At the GGA-PBEsol level, orthorhombic Bi2MoO6 shows a V/N of 13.7 Å³/atom. Experimentally, it has a volume of 13.59 Å³/atom (diffraction).